Calculated properties

Compound, Symmetry, System, Method, Remark, Result, expt.
Al2B4N3P3, C222, -, DFT-r2SCAN, -, E_form -0.30 eV atom⁻¹, -
Mg3NSb, Pm-3m, +0.8% biaxial strain in the (001) plane, SevenNet-0 (machine-learned potential), -, mean atomic volume 17.0 Å³ per atom, -
cubic perovskite barium metasilicate, -, -, DFT-HSE06, -, calculated VBM–CBM gap 3.33 eV, -
ordered In0.8Ga0.2P, R3m, -, DFT-PBEsol, -, softest optical mode frequency at q = 0 (negative if unstable) 39.44 cm⁻¹; mean κ_lat (T = 300 K) 32.43 W/mK; basal-plane (⊥ c) lattice thermal conductivity at T = 300 K 34.07 W/mK; average κ_L at 300 K (isotopically pure) 32.78 W/mK, -
AcZn2PN4, I-42m, +2.25% biaxial strain in the (100) plane, DFT-r2SCAN, -, c-axis lattice parameter 7.252 angstrom; ρ_calc 7.220 g/cm³; mean nearest-neighbour distance 1.885 angstrom; min. Ac–1NN distance 2.585 angstrom; maximum distance from Ac to its first-shell neighbors 2.585 angstrom; strain along the (100) plane normal -1.994 %, -
LaYTl2S4 (lanthanum yttrium thallium sulfide), P2/m, ε_biax = +0.8% in the (001) plane, MS1, -, strain energy 0.837 meV per atom; mean in-plane stress σ_∥ (positive = tensile) 0.689 GPa, -
ordered Mg0.25Cd0.75S, P3m1, -, HISS, without LO-TO splitting, highest Γ-point phonon frequency 371 cm⁻¹, -
barium dioxide, Cmcm, -, B3LYP, -, calculated minimum direct band gap 4.647 eV, -
ordered Sr0.5Ca0.5I2, P2/m, ε_biax = +2% in the (100) plane, HSE06+D3, -, calculated minimum direct band gap 4.677 eV; strain energy 3.059 meV per atom; mean in-plane stress σ_∥ (positive = tensile) 0.542 GPa, -
monoclinic indium(II) selenide, -, [010]–[100] shear strain: +2.25%, rev-vdW-DF2, -, strain energy 0.952 meV per atom; shearing stress (τ) 0.503 GPa, -
COTa4, C2/m, -, SevenNet-0 (machine-learned potential), -, mean atomic volume 14.0 Å³ per atom, -
Heusler HfNi2Al, Fm-3m, -, DFT-HSE06, -, DOS within ~0.2 eV of E_F 0.536 states/eV per atom; average Fermi velocity 4.719 10⁵ m/s, -
Pt-Pd-Zn compound PtPdZn, I4mm, -, DFT-r2SCAN, -, E_form -0.46 eV atom⁻¹, -
stannite Ag2GeS4Zn, -, -, HSE12s, -, calculated VBM–CBM gap 1.90 eV, band gap 2.5 eV (tetragonal)
Al3As2Ga4N5, Cm, -, DFT (LDA), doubtful: it includes the strain energy of another functional's geometry, E_form -0.68 eV atom⁻¹, -
Sc2WN4 (scandium tungsten nitride), Fddd, -, PET-MAD-S 1.6+D3(BJ) (machine-learned potential), -, E_form -1.41 eV atom⁻¹, -
dicesium telluride, Fm-3m, -, DFT-HSE06, -, calculated VBM–CBM gap 2.56 eV, Cs2Te (Pnma): band gap 3.3 eV
Cs6OS2, P-3m1, -, DFT-r2SCAN, without LO-TO splitting, highest Γ-point phonon frequency 241 cm⁻¹, -
Sr-Tl compound SrTl, Pm-3m, -, DFT-PBEsol, -, E_form -0.47 eV atom⁻¹, -
GeSi3, Pmma, +2% uniaxial strain along [100], DFT-r2SCAN, -, unit cell dimension a 3.963 angstrom; lattice parameter b 3.885 angstrom; c-axis lattice parameter 10.89 angstrom; ρ_calc 3.107 g/cm³; mean nearest-neighbour distance 2.376 angstrom; min. Si–1NN distance 2.367 angstrom, -
LaC8, P6/mmm, -, MACE-MPA-0 (machine-learned potential), -, single-crystal elastic constant C44 15.48 GPa; polycrystalline Poisson's ratio ν (Hill average) 0.312, -
BaInSnH (barium indium tin hydride), P3m1, -, DFT (LDA), -, mean atomic volume 24.6 Å³ per atom, -
η-Hf3N2, R-3m, -, DFT-r2SCAN, -, softest optical mode frequency at q = 0 (negative if unstable) 95.93 cm⁻¹, -
YAgO (yttrium silver oxide), P4/nmm, -, DFT-r2SCAN, -, E_form -2.20 eV atom⁻¹, -
Ru2Rh3Al5, P4/mmm, -, MACE-MPA-0 (machine-learned potential), -, softest optical mode frequency at q = 0 (negative if unstable) 80.02 cm⁻¹, -
Mg2Zn3O5, I-4m2, -, DD-r2SCANH, -, calculated minimum direct band gap 4.107 eV, "Zn0.6Mg0.4O (alloy, wurtzite, P63mc): optical gap 4.35 eV (film, 298 K, approximate, excitonic absorption edge, barrier layers, optical transmittance)"
Au2Al, Fm-3m, -, rSCAN, -, calculated VBM–CBM gap 0.00 eV, "Au2Al (phase not stated): band gap 0 eV (metallic, no gap)"
ordered Mg0.2Cd0.8Te, I-4m2, -, DFT-r2SCAN, -, Debye temperature Θ_D from the average sound velocity 166.5 K, -
Ca2MgSbAs, Cmc21, -, DFT (LDA), -, hole conductivity effective mass (directional harmonic mean) 0.264 m_0, -
Pt2IrGe, Fmmm, -, DFT-HSE06, -, DOS within ~0.2 eV of E_F 0.447 states/eV per atom, -
Cl2INa, P6_3/mmc, -, DFT-PBEsol, -, static k value 7.1, -
BaAl2O4, C2, -3.6% uniaxial strain along [001], DFT-PBEsol, -, mean atomic volume 14.6 Å³ per atom, unstrained BaAl2O4 (P6322): volume 14.82 Å³/atom (diffraction)